First-principles data

[MS-B86bl] SrO2 [C2/c] (remark: doubtful: the differences between the cells may be largely numerical noise or rounding): electron effective mass = 1.03 m0
[PBEsol] wurtzite germanium carbide [P6₃mc, no. 186]: theoretical E_g (direct) = 2.903 eV
[LDA] C7Cl5N [Pc] (remark: doubtful): hole effective mass m_h* harmonically averaged over directions = 2.973 m0
[GAM] Lu₃IrCo₂ [P3̄m1, no. 164], lattice parameters set to Sc₃IrCo₂ values: net spin moment = 0.06 μB per atom
[SevenNet-l3i5 (machine-learned potential)] RbKNaSb [P6₃mc, no. 186]: bulk modulus B_0 = 14 GPa
[HSEsol] Hf₂RuAl₃ [P6₃/mmc, no. 194], uniaxial strain ∥ [112̄0]: +3.6%: cell volume per atom = 16.7 Å^3/atom
[HSE06] MgCdS₂ [P3m1, no. 156], under biaxial strain of -1% in the (101̄0) plane: lattice constant c = 6.559 Å, theoretical density = 3.494 g/cm^3, mean nearest-neighbor separation = 2.470 Å, shortest Mg–neighbor distance in the first coordination shell = 2.445 Å, longest Mg–neighbour distance in the first coordination sphere = 2.474 Å, (101̄0) out-of-plane strain = 1.054 %
[MACE-MPA-0 (machine-learned potential)] La₂CuP₂O [C2/m, no. 12], under biaxial strain of -1.5% in the (001) plane: energy difference ΔE with respect to the unstrained lattice = 5.090 meV atom⁻¹, average in-plane stress (σ_xx + σ_yy)/2 (tensile > 0) = -2.765 GPa
[PBE0] CdHgSSe [I4̄m2, no. 119] (remark: doubtful: it includes the strain energy of another functional's geometry): energy per atom referenced to the Pmm2 atomic arrangement = -0.437 meV atom⁻¹
[r²SCAN+SOC] Lu₂Br₅ [P2₁/m, no. 11], uniaxial strain ∥ [010]: +1.5% (remark: doubtful: the average over energy may be far from the value at the Fermi level itself, and can even change the other way): density of electronic states g(E) within roughly 0.4 eV on either side of the Fermi level = 0.366 states/eV per atom
[PBEsol] NbNi₄Co [F4̄3m, no. 216]: C44 = 131.3 GPa, maximum spin magnetic moment on a single atom = 1.390 μ_B, ν (Hill average) = 0.280, longitudinal wave velocity of the polycrystalline aggregate = 6.535 km/s, speed of sound (shear waves, polycrystal) = 3.612 km/s, Debye temperature from elastic wave velocities = 530.4 K
[HISS] YPd₅Al₄ [P4/mmm, no. 123], uniaxial strain ∥ [100]: -0.75% (remark: doubtful: differences from other cells or methods may come from unequal k-meshes, smearings or other settings): energy difference ΔE with respect to the unstrained lattice = 0.154 meV atom⁻¹, uniaxial stress (tension positive) = -0.453 GPa
[PBEsol] AgCuAl₂S₄ [I4̄2m, no. 121], under biaxial strain of +0.5% in the (001) plane: hole effective mass m_h* harmonically averaged over directions = 0.538 m0, energy difference ΔE with respect to the unstrained lattice = 0.244 meV atom⁻¹, average in-plane stress (σ_xx + σ_yy)/2 (tensile > 0) = 0.413 GPa
[TPSS] Ti₃S₅Se [R3, no. 146] (remark: doubtful: it includes the strain energy of another functional's geometry): heat of formation = -1.30 eV per atom
[PBEsol] Al₃S₄ [Cmmm, no. 65] (remark: without LO-TO splitting): highest-frequency Γ mode without LO–TO splitting = 437 1/cm
[MACE-MPA-0 (machine-learned potential)] Rb₂Ge₂Se₅ [P2₁/c, no. 14]: heat of formation = -0.72 eV per atom
[rev-vdW-DF2] SnPt₂O₆ [C2/m, no. 12]: theoretical E_g = 1.46 eV
[PET-OMat-S (machine-learned potential)] MnRu₃Ga₄ [P4/mmm, no. 123]: C44 = 68.34 GPa, ν (Hill average) = 0.312, longitudinal wave velocity of the polycrystalline aggregate = 4.957 km/s, speed of sound (shear waves, polycrystal) = 2.594 km/s, Debye temperature from elastic wave velocities = 358.3 K
[r²SCAN+D3(BJ)] C₂N₂Se₃ [Pnma, no. 62]: cell volume per atom = 21.1 Å^3/atom [observed: volume = 21.32 Å³/atom (125 K, diffraction)]
[SevenNet-0 (machine-learned potential)] Cu₂TiN₂ [P3̄m1, no. 164]: wavenumber of the lowest-lying optical phonon at the Brillouin zone centre (negative if imaginary) = -104.4 1/cm
[HSE06] CuTa₂O₆ (copper(II) tantalate) [P4̄2₁m, no. 113]: theoretical E_g = 3.19 eV [observed: CuTa2O6 (phase not stated): band gap = 2.4 eV (approximate)]
[r²SCAN] Y₃LuS₄Te₂ [P1̄, no. 2], P1̄ site ordering, fraction of unlike pairs = 43%: electron effective mass = 0.41 m0
[r²SCAN] InAlSe₂ [P4/mmm, no. 123]: cell volume per atom = 22.9 Å^3/atom
[SevenNet-0 (machine-learned potential)] LiFeN [Pmn2₁, no. 31]: cell volume per atom = 9.3 Å^3/atom
[PBEsol] chalcopyrite CdSiAs2 [I-42d]: theoretical E_g = 0.58 eV [observed: band gap = 1.6 eV]
[r²SCAN+D3(BJ)-ATM] Pd₄Ag₅ [Immm, no. 71], under biaxial strain of -1.5% in the (100) plane: density of electronic states g(E) within roughly 0.2 eV on either side of the Fermi level = 0.351 states/eV per atom
[r²SCAN+D3(BJ)] WTiS₂Se₂ [P6̄m2, no. 187], biaxially strained by +2.4% in the (0001) plane, cell otherwise fixed: energy difference ΔE with respect to the unstrained lattice = 15.45 meV atom⁻¹, average in-plane stress (σ_xx + σ_yy)/2 (tensile > 0) = 5.120 GPa
[MACE-MPA-0 (machine-learned potential)] Li₂RuO₃ (lithium ruthenate) [Immm, no. 71]: heat of formation = -1.62 eV per atom
[HSE06+D3(BJ)] C20H16Br4InS8Se8 [P-1]: density of electronic states g(E) within roughly 0.4 eV on either side of the Fermi level = 0.057 states/eV per atom
[r²SCAN] AuP₃O₈ [C2/m, no. 12]: theoretical density = 4.536 g/cm^3, unit-cell edge length a = 7.697 Å, unit-cell parameter b = 4.828 Å, lattice parameter β (conventional cell) = 99.58 °
[MEAM (force field)] A15 V₃Pd, +2.4% [110]/[001] shear strain: energy difference ΔE with respect to the unstrained lattice = 1.654 meV atom⁻¹, shear component of the stress tensor = 1.540 GPa
[HSE06] Li₄Nb₄SO₇ [Cm, no. 8], under biaxial strain of +1.5% in the (001) plane: theoretical E_g (direct) = 2.201 eV